Computed values

According to HSE06, Ag1 Na2 O4 Si1 in P4/nmm has a calculated band gap of 1.91 eV.
According to an optimally tuned hybrid with spin-orbit coupling, S3 Sn1 Zr1 in Pnma has a calculated band gap of 1.70 eV. In the lab, it shows a band gap of 1.21 eV (powder, optical measurement).
According to HSE06, Mn2 N2 Ra1 in I4/m has a calculated band gap of 0.00 eV.
According to HSE06, Bi2Mg4O9 in P-3c1 has a calculated band gap of 2.85 eV.